Calculated properties

When TaVCSn (space group #25) is calculated with PBE, the formation energy is 0.74 eV per atom.
We ran PBE+D3(BJ) on CdGeI4 (space group #6) and found that its computed band gap is 1.81 eV.
When Ta2VN3 (tantalum vanadium nitride) (space group #187) is calculated with LDA (VWN), the density of states within about 0.4 eV of the Fermi level is 0.385 states/eV per atom.
We ran LDA on SrAg2Si2 (strontium silver silicide) (space group #139) (at 3 GPa) and found that its volume is 18.6 Å³ per atom. As measured, SrAg2Si2 (I4/mmm) at ambient pressure has a volume of 20.11 Å³/atom (diffraction).
We ran MACE-MPA-0 (machine-learned potential) on cubic SrTiO3 (space group Pm-3m) (-2.4% uniaxial strain along [110]) and found that its energy relative to the unstrained cell is 6.169 meV/atom and its uniaxial stress, positive in tension is -6.741 GPa.
When ordered Hf0.5Ti0.5O2 (space group #115) is calculated with MACE-MPA-0 (machine-learned potential), the lowest optical phonon at the zone centre (negative if imaginary) is -125.2 cm⁻¹.
We ran PBE on CsScCl4 (cesium scandium chloride) (space group #137) and found that its hole mass (harmonic mean over directions) is 2.027 m_e.
We ran PET-MAD-S 1.6 (machine-learned potential) on CdCu4S5 (cadmium copper sulfide) (space group #160) (remark: without LO-TO splitting) and found that its highest zone-center phonon frequency is 330 cm⁻¹.
When Ag2HgSi (silver mercury silicide) (space group #216) is calculated with PBE+D3(BJ), the formation energy is 0.33 eV per atom.
We ran LAK on ordered ZnS0.8Se0.2 (space group #119) (remark: doubtful: the cell isn't fully relaxed) and found that its volume is 21.0 Å³ per atom.
We ran PBEsol on a 2D form of GeTe (+1.5% biaxial strain in its plane) and found that its electron affinity is 3.50 eV.
We ran PBE on Cs2Se3 (space group Cmc21) and found that its mean electron effective mass is 0.55 electron masses.